When unstrained Cu2O (Pn-3m) is measured, the volume is 12.96 Å³/atom (diffraction).
Task: estimate the rigid-ion Morse (force field) result for cuprite (cuprous oxide) ((001) biaxial strain, ε = +0.5%).
Answer: atomic volume 13.0 Å3/atom

Experiment gives Na (Im-3m) a volume of 39.49 Å³/atom (293 K, diffraction).
Task: estimate the PBEsol result for bcc sodium (remark: doubtful).
Answer: atomic volume 36.4 Å3/atom

As measured, SrCd (Pm-3m) has a volume of 32.07 Å³/atom (diffraction).
Q: What does PBEsol give for SrCd in Pm-3m?
A: The atomic volume is 31.5 Å3/atom.

Task: estimate the WC result for BeZnS2 in #156 (+2% axial strain in the [0001] direction).
Answer: atomic volume 16.9 Å3/atom